DFT results

monoclinic potassium hexachlorotellurate | HSEsol | computed least direct gap: 3.73 eV | computed band gap with spin-orbit coupling: 3.37 eV | density: 2.60 g/cm³ | energy above competing phases: -46 meV/atom; vs measured: K2TeCl6 (phase not stated): density 2.645 g/cm³
TlLuF4 (#140) | HSE06 | computed least direct gap: 4.27 eV
Ag2SrGeSe4 (#23) | HSE06 | computed least direct gap: 0.85 eV
PtSc2TcO6 (#65) | HSE06 | computed least direct gap: 2.06 eV
RbSbF6 (R-3) | HSE06 | computed least direct gap: 8.11 eV | density: 2.65 g/cm³ | energy above competing phases: -273 meV/atom
ScMoO3(PO4) (R3) | r2SCAN+U | computed least direct gap: 3.91 eV
BeAl2O4 (P63mc) | HSE06 | computed least direct gap: 8.62 eV | density: 3.73 g/cm³ | energy above competing phases: 32 meV/atom; vs measured: BeAl2O4 (chrysoberyl, Pnma): band gap 9.0 eV (single crystal); BeAl2O4 (chrysoberyl, orthorhombic, Pnma): density 3.6997 g/cm³ (X-ray)
spinel cobalt orthogermanate | r2SCAN | computed least direct gap: 0.70 eV; vs measured: optical gap 3.16 eV (at an unstated temperature, by diffuse reflectance spectroscopy)
LiIrH8 (#82) | r2SCAN+D4 | computed least direct gap: 5.45 eV
irarsite (IrAsS) (#198) | HSE06 | computed least direct gap: 2.91 eV
Ac2MgO4 (#139) | HSE06 | computed least direct gap: 3.87 eV | density: 8.06 g/cm³
CsAgP2S6 (#5) | HSE06 | computed least direct gap: 3.23 eV
KLaIrH5 (#129) | HSE06 | computed least direct gap: 0.71 eV
KCuZr(CN2)3 (P63) | r2SCANh | computed least direct gap: 2.50 eV | density: 3.07 g/cm³ | energy above competing phases: 65 meV/atom
KBaGaTe5 (#79) | HSE06 | computed least direct gap: 1.02 eV
Cs3Au3Sb2 (#67) | HSE06 | computed least direct gap: 1.60 eV
KLuBeF6 (#11) | HSE06 | computed least direct gap: 9.73 eV | density: 4.73 g/cm³ | energy above competing phases: -13 meV/atom
InThF7 (#47) | HSE06 | computed least direct gap: 7.42 eV | density: 5.16 g/cm³ | energy above competing phases: 37 meV/atom
cesium hexafluorosilicate (#225) | r2SCAN | computed least direct gap: 8.09 eV
Cs3LaBr6 (R3) | r2SCAN0 | computed least direct gap: 6.77 eV | density: 3.49 g/cm³ | energy above competing phases: 32 meV/atom
CuZnBS3 (#9) | HSE06 | computed least direct gap: 3.20 eV
Li2SrSiO4 (I-42m) | PBE | computed least direct gap: 5.49 eV
rubidium hydroxide (#38) | r2SCAN | computed least direct gap: 3.91 eV
Li2PtAs2 (#14) | HSE06 | computed least direct gap: 0.32 eV
copper pyrophosphate (#44) | r2SCAN | computed least direct gap: 1.92 eV
hafnium tetrafluoride (#63) | PBE | computed least direct gap: 6.24 eV
NaAg2TaTe4 (#111) | r2SCAN | computed least direct gap: 1.43 eV
boron phosphate (#20) | r2SCAN | computed least direct gap: 7.74 eV
CsFeGeO4 (#82) | r2SCAN | computed least direct gap: 2.91 eV
TbVO3 (Pnma) | HSE06 (remark: 4f levels left out) | computed least direct gap: 2.64 eV
NaNb(AsO4)2 (#12) | r2SCAN+rVV10 | computed least direct gap: 2.16 eV
TiGeSiO6 (P1) | HSE06 | computed least direct gap: 6.33 eV | density: 2.95 g/cm³ | energy above competing phases: 35 meV/atom